{"compound": "Mn2CrF6", "space_group": "P42/mnm", "method": "r²SCAN+U", "energy of the lowest non-ferromagnetic order relative to the ferromagnetic state [meV per magnetic atom]": -12.3}
{"compound": "monoclinic Rb2Sc2SnSe5", "space_group": "P21/m", "system": "gap: HSE06, wavelength: 589, thickness: 500", "method": "r²SCAN+rVV10 with independent particles and HSE06's gap, at long wavelengths", "index of refraction n(λ → ∞) at the independent-particle level": 2.59, "IPA birefringence Δn(0) in the static limit": 0.392}
{"compound": "TaCoB2", "space_group": "Pnma", "system": "no spin", "method": "r2SCAN", "density [g/cm³]": 11.56, "energy of cohesion [eV atom⁻¹]": 6.88, "density of states at the Fermi level [per eV per atom]": 0.33}
{"compound": "triclinic BaFe4S7", "space_group": "P1", "method": "r2SCAN", "atomic volume [Å^3/atom]": 22.2}
{"compound": "tetragonal ThMnSbN", "space_group": "P4/nmm", "system": "double counting: following, kelvin: 600", "method": "PBEsol+DMFT at 600 K, paramagnetic", "PM-state E_gap (DMFT) [eV]": 0.7, "max. long-lived local moment m_z (DMFT, PM phase) [μ_B]": 4.6, "largest equal-time local moment ⟨m_z²⟩^(1/2) from dynamical mean-field theory (DMFT) [μ_B]": 4.65}
{"compound": "monoclinic PaO2I", "space_group": "C2/m", "method": "r²SCAN+rVV10", "net magnetization [μB per atom]": 0.00}
{"compound": "triclinic NaMo2O2(PO4)(P2O7)", "space_group": "P-1", "method": "r²SCAN+U", "atomic volume [Å^3/atom]": 13.4, "observed": "volume = 12.98 Å³/atom (diffraction)"}
{"compound": "AgCr2Te3I", "space_group": "R-3m", "method": "r2SCAN", "density [g/cm³]": 6.07, "energy relative to the most stable decomposition products [meV per atom]": 41, "energy of cohesion [eV atom⁻¹]": 2.94, "density of states at the Fermi level [per eV per atom]": 0.18}
{"compound": "non-modulated tetragonal Ni2FeGa", "system": "double counting: fixed, kelvin: 600", "method": "PBEsol+DMFT at 600 K with a fixed double counting, paramagnetic", "PM-state E_gap (DMFT) [eV]": 0.0, "max. long-lived local moment m_z (DMFT, PM phase) [μ_B]": 2.4, "largest equal-time local moment ⟨m_z²⟩^(1/2) from dynamical mean-field theory (DMFT) [μ_B]": 2.66}
{"compound": "Tl2MgSnTe4", "space_group": "I-42m", "method": "HSE06 with spin-orbit coupling", "HSE06+SOC band gap [eV]": 0.79, "VB-edge spin splitting Δ_v from HSE06 [meV]": 0.000, "HSE06 Rashba coefficient α_R at the VBM [eV Å]": 0.04, "spin splitting at the bottom of the conduction band with the HSE06 hybrid functional [meV]": 3, "HSE06 VBM valley splitting [meV]": 0.000, "HSE06 lowest direct band gap minus fundamental band gap, both including spin–orbit coupling [eV]": 0.02}
{"compound": "antifluorite Li2Te", "method": "PBEsol's harmonic phonons", "ΔE_g(ZPR) at fixed lattice constants [meV]": -129, "electron–phonon renormalisation of the band gap at 300 K without thermal expansion [meV]": -203}
{"compound": "trigonal TiTaAlC", "space_group": "P-3m1", "method": "r2SCAN", "bulk elastic modulus [GPa]": 176}
{"compound": "hexagonal YPtAs", "space_group": "P63/mmc", "method": "r²SCAN+rVV10", "atomic volume [Å^3/atom]": 19.9}
{"compound": "monoclinic SrMo2O7", "space_group": "P2/c", "method": "r2SCAN", "atomic volume [Å^3/atom]": 19.3}
{"compound": "MnTi(BO3)2", "space_group": "R-3", "method": "r²SCAN+U", "ΔH_f [eV atom⁻¹]": -2.76}
{"compound": "Cs3Mo2Br9", "space_group": "R3m", "method": "r²SCAN+rVV10", "density [g/cm³]": 4.76, "energy relative to the most stable decomposition products [meV per atom]": 8, "energy of cohesion [eV atom⁻¹]": 3.37}
{"compound": "ThMgAl", "space_group": "I4/mmm", "method": "r2SCAN", "site magnetic moment (max.) [μ_B]": 0.11, "net magnetization [T]": 0.05, "absolute value of the spin polarization at E_F [%]": 23, "energy of the lowest non-ferromagnetic order relative to the ferromagnetic state [meV per magnetic atom]": 10}
{"compound": "NiVO4", "space_group": "Cmcm", "method": "r²SCAN+U", "atomic volume [Å^3/atom]": 11.2}
{"compound": "orthorhombic CuZnBS3", "space_group": "C2221", "method": "r2SCAN", "density [g/cm³]": 4.14, "energy relative to the most stable decomposition products [meV per atom]": 30, "energy of cohesion [eV atom⁻¹]": 4.00}
{"compound": "orthorhombic GaTaO4", "space_group": "Cmmm", "method": "HSE06", "calculated energy gap [eV]": 3.63, "observed": "GaTaO4 (P2/c): band gap = 4.61 eV (powder, diffuse reflectance)"}
{"compound": "monoclinic CsKMnGa4O9", "space_group": "Cm", "method": "r²SCAN+U", "atomic volume [Å^3/atom]": 13.1}
{"compound": "tetragonal ZrSiSb", "space_group": "P4/nmm", "system": "compare: mixture", "method": "LDA against the same mixture", "energy above the competing phase assemblage in the local-density approximation [meV per atom]": -9}
{"compound": "hexagonal ZrCo3BeB", "space_group": "P6/mmm", "method": "r2SCAN", "ΔH_f [eV atom⁻¹]": -0.37}
{"compound": "orthorhombic IrPS", "space_group": "Pmn21", "method": "HSE06", "calculated E_g^dir [eV]": 2.91}
{"compound": "orthorhombic LiCuMn3Se4", "space_group": "Pccm", "method": "r2SCAN", "calculated E_g^dir [eV]": 1.70}
{"compound": "LiFe6P4", "space_group": "P-6m2", "method": "r2SCAN", "ΔH_f [eV atom⁻¹]": -0.39}
{"compound": "orthorhombic Tl2Hg3S4", "space_group": "Ibam", "method": "HSE06", "calculated E_g^dir [eV]": 1.54}
{"compound": "rhombohedral Pb2LuSbO6", "space_group": "R3", "method": "DD-r²SCANH with spin-orbit coupling", "DD-r2SCANH minimum direct gap minus fundamental gap [eV]": 0.00}
{"compound": "Li2Co2GeS5", "space_group": "C2", "method": "PBEsol", "net magnetization [μB per atom]": 0.00}
{"compound": "cubic LiScPb", "space_group": "F-43m", "method": "r2SCAN", "calculated energy gap [eV]": 0.92}
{"compound": "LaNiAl2", "space_group": "Pnma", "method": "r2SCAN", "net magnetization [μB per atom]": 0.00}
{"compound": "monoclinic Gd4Mg3Co2", "space_group": "P2/m", "method": "r2SCAN", "site magnetic moment (max.) [μ_B]": 7.27, "net magnetization [T]": 1.52, "absolute value of the spin polarization at E_F [%]": 0.0}